Calculated properties

r²SCAN gives Co5Ni6Al in Immm a longitudinal sound speed in the polycrystalline material of 6.165 km s⁻¹, a polycrystalline transverse sound velocity of 3.234 km s⁻¹ and a Debye temperature from elastic wave velocities of 486.9 K.
GFN1-xTB (tight binding) predicts that NbPt7 in Fm-3m has a longitudinal sound speed in the polycrystalline material of 3.349 km s⁻¹, a polycrystalline transverse sound velocity of 0.979 km s⁻¹ and a Debye temperature from elastic wave velocities of 129.0 K.
GGA-PBEsol gives FeIr3 in I4/mmm a longitudinal sound speed in the polycrystalline material of 5.283 km s⁻¹, a polycrystalline transverse sound velocity of 3.097 km s⁻¹ and a Debye temperature from elastic wave velocities of 430.5 K.
GFN1-xTB (tight binding) predicts that Be3HgTe4 in P-43m has a longitudinal sound speed in the polycrystalline material of 4.586 km s⁻¹, a polycrystalline transverse sound velocity of 2.614 km s⁻¹ and a Debye temperature from elastic wave velocities of 300.5 K.
r²SCAN predicts that trimanganese silicide (Mn3Si) in Pm-3n (remark: doubtful) has a longitudinal sound speed in the polycrystalline material of 7.402 km s⁻¹, a polycrystalline transverse sound velocity of 3.039 km s⁻¹ and a Debye temperature from elastic wave velocities of 455.8 K.
GGA-PBEsol predicts that CoPd2 in Cmcm has a longitudinal sound speed in the polycrystalline material of 5.346 km s⁻¹, a polycrystalline transverse sound velocity of 2.749 km s⁻¹ and a Debye temperature from elastic wave velocities of 386.0 K.
PET-OMAD-S (machine-learned potential) gives Pt7Ge in Fm-3m a longitudinal sound speed in the polycrystalline material of 3.999 km s⁻¹, a polycrystalline transverse sound velocity of 1.586 km s⁻¹ and a Debye temperature from elastic wave velocities of 217.0 K.
MACE-MPA-0 (machine-learned potential) gives NiAlGe in F-43m a longitudinal sound speed in the polycrystalline material of 5.607 km s⁻¹, a polycrystalline transverse sound velocity of 2.883 km s⁻¹ and a Debye temperature from elastic wave velocities of 388.5 K.
PET-OMat-S (machine-learned potential) predicts that MgErCu2 in Fm-3m (remark: not the ground state) has a longitudinal sound speed in the polycrystalline material of 3.662 km s⁻¹, a polycrystalline transverse sound velocity of 1.716 km s⁻¹ and a Debye temperature from elastic wave velocities of 220.1 K.
GGA-PBEsol gives iron monosulfide (FeS) in P-6m2 (on the lattice of TiS) a longitudinal sound speed in the polycrystalline material of 4.804 km s⁻¹, a polycrystalline transverse sound velocity of 2.824 km s⁻¹ and a Debye temperature from elastic wave velocities of 383.8 K. When unstrained FeS (tetragonal anti-PbO type, P4/nmm) is measured, the Debye temperature is 257 K (single crystal, calorimetric, relaxation calorimetry).
MACE-MPA-0 (machine-learned potential) predicts that NaBaCdBi in F-43m has a longitudinal sound speed in the polycrystalline material of 2.328 km s⁻¹, a polycrystalline transverse sound velocity of 1.154 km s⁻¹ and a Debye temperature from elastic wave velocities of 118.3 K.
PET-OMAD-S+D3(BJ) (machine-learned potential) gives Sr6N2BiAs in Fm-3m a longitudinal sound speed in the polycrystalline material of 4.644 km s⁻¹, a polycrystalline transverse sound velocity of 2.962 km s⁻¹ and a Debye temperature from elastic wave velocities of 329.5 K.